Computed values

When WSSe (alloy, P63/mmc) is measured, the optical gap is 1.77 eV (1 layer, micro-photoluminescence peak). WSSe in R3m (+1% (0001) biaxial strain) was studied in HSE06+D3(BJ), where its computed direct gap E_g,dir equals 2.245 eV, its strain energy equals 3.217 meV/atom and its average in-plane normal stress (+ tensile, − compressive) equals 3.004 GPa. Within PBEsol, In2Ga3P4Sb in R3m (+0.8% (0001) biaxial strain) is found to have a volume per atom of 24.1 Å^3/atom. GaAl2P2N in Imm2 was studied in r²SCAN, where its computed direct gap E_g,dir equals 1.204 eV. ScVO2Br2 in Pmm2 was studied in LDA (remark: doubtful: it includes the strain energy of another functional's geometry), where its ΔH_mix relative to ScOBr (Pmmn) and VOBr (Pmmn) equals 24.07 meV/atom. MnCoNi3 in Cm was studied in MEAM (force field), where its compression modulus equals 185 GPa. Cs2ThSnS4 in P2/m was studied in LDA, where its computed energy gap equals 1.25 eV. TiSi4C5 in I-4 was studied in PET-OMAD-S (machine-learned potential), where its ΔE_f equals -0.15 eV/atom. CuAl5 in P4/mmm was studied in r2SCAN+rVV10, where its volume per atom equals 15.0 Å^3/atom. Within HSE06, Mg4SSe3 in Amm2 is found to have a computed energy gap of 3.64 eV. POBr in P4/nmm was studied in LDA, where its directionally averaged hole effective mass (harmonic mean) equals 0.540 m_e. Nb3TiC2Ge2 in P3m1 was studied in PET-OMat-S (machine-learned potential), where its volume per atom equals 14.3 Å^3/atom. TaRh5 in Cmmm was studied in HSE06, where its lowest zone-centre optic mode frequency (negative when imaginary) equals 128.4 cm-1. NaAgF2 in P63/mmc was studied in r2SCAN+rVV10, where its median energy of optical transitions equals 9.676 eV. Within PBEsol, PbCl3 in Fm-3m is found to have a volume per atom of 37.9 Å^3/atom. Within PET-OMat-S (machine-learned potential), Pb2CGe in P-4m2 is found to have a ΔE_f of 0.95 eV/atom. Within PET-MAD-S 1.6 (machine-learned potential), Zr2Cu2GeSiAs2 in P-4m2 is found to have a compression modulus of 108 GPa. Within PBEsol, WRuIrRh in Pmmm is found to have a DOS within ~0.2 eV of E_F of 0.485 states/eV per atom, a Fermi velocity averaged over the Fermi surface of 5.526 10⁵ m/s, a VRH shear modulus G of 218.9 GPa, a polycrystalline Young's modulus (Hill) of 543.6 GPa, a polarization-averaged intraband plasma energy of 5.700 eV and a ⟨ρλ⟩ (orientational average) of 10.49 10⁻¹⁶ Ω m². Within HSE06, CaPt3P in P4mm is found to have a compression modulus of 152 GPa. Cu2HgGeS2Te2 in C2 (-2% (010) biaxial strain) was studied in LDA, where its computed energy gap equals 0.00 eV. Within PBEsol, PdCu4 in I4/m (uniaxial ε_[001] = +2.25%, ε_⊥ = 0) is found to have a computed energy gap of 0.00 eV. MgPbCdSnTe4 in P2/m was studied in BEEF-vdW, where its compression modulus equals 40 GPa. Mo5Sn in P2/m was studied in r²SCAN, where its volume per atom equals 16.3 Å^3/atom. LiThNTe in R-3m was studied in r2SCAN+D4, where its ΔE_f equals -1.68 eV/atom. Ca4N2BrI in R-3m was studied in PET-MAD-S 1.6 (machine-learned potential), where its volume per atom equals 21.6 Å^3/atom. Ta2BeCo3 in R-3m (on the lattice of Ta2BeNb3) was studied in LDA, where its magnetic moment equals 0.66 μB/atom. Within r²SCAN, Ti2GeAsTe2 in P-4m2 (at the lattice parameters of Ti2SiAsTe2) is found to have a DOS within ~0.2 eV of E_F of 0.343 states/eV per atom. Within MACE-MPA-0+D3(BJ) (machine-learned potential), In2Ga4TeS3Se2 in Cm is found to have a VRH shear modulus G of 12.14 GPa, a polycrystalline Young's modulus (Hill) of 31.72 GPa, a highest zone-center phonon frequency of the computed cell of 320.1 cm-1, a ΔH_mix relative to InGa2Te2Se (Cm) and InGa2S2Se (Cm) of 1.422 meV/atom and a ν_VRH of 0.306. Within PBEsol, In2AlNAs2 in I-4m2 is found to have a VRH shear modulus G of 33.71 GPa, a polycrystalline Young's modulus (Hill) of 88.54 GPa, a C11 of 134.2 GPa, a C12 of 43.01 GPa, a C13 of 63.61 GPa and a C33 of 103.4 GPa. Ta2NbSi in Ama2 (-1% (010) biaxial strain) was studied in r²SCAN, where its DOS within ~0.2 eV of E_F equals 1.043 states/eV per atom, its strain energy equals 3.361 meV/atom and its average in-plane normal stress (+ tensile, − compressive) equals -3.173 GPa. CaLaNi2As2 in P-3m1 was studied in SevenNet-0 (machine-learned potential), where its volume per atom equals 20.1 Å^3/atom. SbNS2F6 in C2/m (3 GPa) was studied in HSE06+D3(BJ) (remark: without LO-TO splitting), where its ω_max(Γ) equals 1589 cm-1. Within HISS, RbSnInCl6 in P312 is found to have a volume per atom of 34.1 Å^3/atom.